DFT results

Calculations on ScSH (space group P-6m2) with GGA-PBEsol yield a theoretical minimum direct band gap of 0.746 eV.

With TPSS, we obtain for NbTaC2 (space group P3m1) a theoretical VBM–CBM gap of 0.00 eV.

With r2SCAN meta-GGA, we obtain for Mg2Pt2ZnIn (space group P-4m2) (at 2 GPa) a unit-cell edge length a of 4.339 Å, a lattice parameter c of 6.174 Å, a density of 8.844 g cm⁻³, a mean nearest-neighbour distance of 2.650 Å, a minimum first-shell coordination distance d_min of Zn of 2.624 Å and a maximum first-shell Zn–neighbour separation r_max of 2.624 Å.

Calculations on NbMoSnC (space group P-3m1) with PET-OMAD-S (machine-learned potential) yield a bulk modulus B of 167 GPa.

Calculations on Ti2WTa3C6 (space group P-3m1) with MS1 (remark: doubtful: it includes the strain energy of another functional's geometry) yield a ΔHf of -0.53 eV/atom.

Calculations on C40 chromium disilicide (space group P6_222) (ε_[11-20] = -1%, uniaxial) with GGA-PBEsol yield a strain energy per atom of 1.524 meV atom⁻¹ and an axial stress under uniaxial loading (tensile positive) of -4.161 GPa.

With HLE17, we obtain for a nanosheet of InBr3 (indium(III) bromide) an electron band mass of 1.07 m0.

Calculations on CaGe2O5 (space group P-1) with HSE06 hybrid DFT (remark: doubtful: two programs disagree under PBEsol) yield a minimum first-shell coordination distance d_min of Ge of 1.745 Å.

Calculations on C10H6Ga2F4N4 (space group C2/m) with PBEsol+D3 (remark: doubtful: it includes the strain energy of another functional's geometry) yield a ΔHf of -0.34 eV/atom.

Calculations on SnFBr (space group C2/m) with DD-PBE0 yield a theoretical minimum direct band gap of 3.793 eV.

With DFT-LDA, we obtain for Ca2YTe3 (space group P-3m1) an average DOS within approximately ±0.2 eV of the Fermi level of 0.297 states/eV per atom, a polycrystalline shear modulus in the Voigt-Reuss-Hill approximation of 32.01 GPa, a modulus of elasticity (Hill average) of 79.99 GPa, a stiffness matrix element C11 of 93.82 GPa, a stiffness matrix element C12 of 26.46 GPa and a stiffness matrix element C13 of 38.96 GPa.

Calculations on CH6F6N3As (space group R-3m) (P = 4.5 GPa) with HSE06+D3(BJ) yield a theoretical minimum direct band gap of 5.271 eV.

With HSE06 hybrid DFT, we obtain for MgB2GeO6 (space group R-3) (P = 4 GPa) a strong optical absorption onset E_onset at 10 μm⁻¹ of 8.117 eV, an optical reflectivity at a wavelength of 589 nm of 6.722 %, an optical constant n at 589 nm of 1.700, an imaginary part of the refractive index at 589 nm of 0.000, an optical constant n at 193 nm of 1.875 and an imaginary part of the refractive index at 193 nm of 0.000.

With MVS, we obtain for Al4Hf5 (space group P6_3/mcm) an average DOS within approximately ±0.4 eV of the Fermi level of 0.643 states/eV per atom.

With r2SCAN meta-GGA, we obtain for Ni7PdPtFe3 (space group Fmmm) (ordered, space group Fmmm, 100% unlike pairs) an average DOS within approximately ±0.4 eV of the Fermi level of 0.632 states/eV per atom, a spin polarisation of the electronic states near the Fermi level of -57.00 %, a highest spin magnetic moment among all atomic sites of 3.342 μ_B and a configurational energy (Pmm2 ordering taken as zero) of -2.597 meV atom⁻¹.

With MS-PBEl, we obtain for FeS (ferrous sulfide) (space group P-6m2) (lattice parameters set to TiS values) an average DOS within approximately ±0.2 eV of the Fermi level of 0.713 states/eV per atom, an average Fermi velocity of 2.306 10⁵ m/s, a spin polarisation of the electronic states near the Fermi level of -13.97 % and a highest spin magnetic moment among all atomic sites of 3.424 μ_B. Measurements on unstrained FeS (P-62c) find an ordered moment of 3.21 μB (for Fe).